DFT results

At the r²SCAN+rVV10 level, NaAgPtBr$_6$ [P312, #149] shows a volume of 28.5 Å³ per atom.
At the rev-vdW-DF2 level, In$_2$TaAlB$_8$ [P6/mmm, #191] shows a volume of 11.3 Å³ per atom.
At the r2SCAN level, InS (indium monosulfide) [Pnnm, #58] ((001)-plane biaxial strain: -0.8%) shows a volume of 24.6 Å³ per atom. When unstrained InS (Pnnm) is measured, the volume is 23.29 Å³/atom (diffraction).
At the MACE-MPA-0 (machine-learned potential) level, Au$_3$AgZn$_4$ [R-3m, #166] (pressure: 20 GPa) shows a volume of 14.3 Å³ per atom.